First-principles data

Q: What does PBEsol give for Ru3Ni2Al5 [P4/mmm]?
A: The heat of formation is -0.66 eV/atom.

Q: What does PET-OMat-S+D3(BJ) (machine-learned potential) give for LiSr2AuO4 [P4/mmm]?
A: The cell volume per atom is 13.9 Å³/atom.

Q: What does PET-OMat-S (machine-learned potential) give for Ta5Ni [C2/m]?
A: The lowest zone-centre optic mode frequency (negative when imaginary) is 98.51 cm⁻¹.

Task: estimate the r²SCAN result for In2GaTe3 [P-3m1].
Answer: phonon resistivity ρ_ph perpendicular to c at T = 300 K 36.02 micro-ohm cm, phonon-limited resistivity along the c axis at 300 K 34.16 micro-ohm cm, EPC constant λ 0.734 and mean free path of electrons at 300 K 4.775 nm

Task: estimate the r²SCAN result for ScIrGa [P-6m2].
Answer: DOS within ~0.2 eV of E_F 0.488 states/eV per atom, avg. Fermi velocity v_F 5.165 10⁵ m/s, unscreened plasma energy averaged over polarisation directions 4.964 eV, ω_p (basal plane) 5.812 eV, intraband plasma energy for polarisation parallel to the c axis 2.519 eV and ⟨ρλ⟩ (orientational average) 12.52 10⁻¹⁶ Ω m²

Task: estimate the r²SCAN result for In2Al2SbAs3 [P-4m2] (-1.5% uniaxial strain along [001]).
Answer: lowest zone-centre optic mode frequency (negative when imaginary) 39.56 cm⁻¹

Q: What does r²SCAN give for IrSnTe [P21/c] (-4.5% biaxial strain in the (001) plane)?
A: The unit-cell parameter a is 6.400 angstrom, the unit-cell edge length b is 6.309 angstrom, the c-axis length is 6.866 angstrom, the volumetric mass density is 11.37 g/cc, the average nearest-neighbor distance is 2.575 angstrom and the shortest Te–neighbor distance in the first coordination shell is 2.562 angstrom.

Q: What does LDA give for CaSc2Pd3 [P4/mmm]?
A: The cell volume per atom is 18.0 Å³/atom.

Q: What does M06-SX give for YSc2AlN4 [R-3m] (-1.6% biaxial strain in the (10-10) plane)?
A: The calculated direct band gap is 2.577 eV.

Task: estimate the PBEsol result for NiSn4 [I4/mmm] (+1.2% biaxial strain in the (001) plane) (remark: without LO-TO splitting).
Answer: maximum zone-center phonon frequency (no LO-TO splitting) 168 cm⁻¹

Task: estimate the PBEsol result for Li2TlAsO4 [I-42m] (remark: without LO-TO splitting).
Answer: maximum zone-center phonon frequency (no LO-TO splitting) 755 cm⁻¹

Q: What does ωB97X give for HfZrGe2O8 [I-4m2] (-3% biaxial strain in the (100) plane)?
A: The calculated bandgap is 11.91 eV.

Task: estimate the WC result for BaRu2Sn [R-3m].
Answer: net spin moment 0.21 μ_B/atom

Task: estimate the r2SCAN+D3(BJ) result for P [P2/m] (+1% uniaxial strain along [010]).
Answer: energy relative to the unstrained structure 1.095 meV per atom and uniaxial stress (tension positive) 1.752 GPa

Q: What does LDA give for Y3Ag2Ga [P4/mmm]?
A: The heat of formation is -0.46 eV/atom.

Task: estimate the PBEsol result for LiAgIn2Te4 [I-4] (remark: without LO-TO splitting).
Answer: maximum zone-center phonon frequency (no LO-TO splitting) 325 cm⁻¹

Q: What does PBEsol+D3(BJ) give for PbMg4TeS2Se2 [Cm] (remark: doubtful: it includes the strain energy of another functional's geometry)?
A: The energy relative to the composition-weighted average of PbMg4S3Se2 and PbMg4Te3Se2 in their C2/m forms is 12.47 meV per atom.

Task: estimate the HSE12 result for Ta3HfW2 [P4/mmm].
Answer: calculated bandgap 0.00 eV

Task: estimate the HSE06 result for rutile GeO2 [P42/mnm] (-2% uniaxial strain along [110]).
Answer: calculated bandgap 3.91 eV
Measurements on unstrained GeO2 (rutile, P42/mnm) find a band gap of 4.68 eV (10 K, optical absorption).

Q: What does r2SCAN+rVV10 give for HfPdAuGa [F-43m]?
A: The cell volume per atom is 16.8 Å³/atom.

Task: estimate the HSE06 result for Zr2InN [P63/mmc] (+1.5% biaxial strain in the (0001) plane) (remark: without LO-TO splitting).
Answer: maximum zone-center phonon frequency (no LO-TO splitting) 507 cm⁻¹

Q: What does mBEEF give for LiScRhSb [F-43m]?
A: The heat of formation is -1.01 eV/atom.

Task: estimate the r2SCAN+D3(BJ)-ATM result for ordered AlP0.5Sb0.5 [Pmc21] (remark: without LO-TO splitting).
Answer: maximum zone-center phonon frequency (no LO-TO splitting) 427 cm⁻¹

Q: What does r²SCAN give for TlKF2 [R-3m]?
A: The heat of formation is -2.40 eV/atom.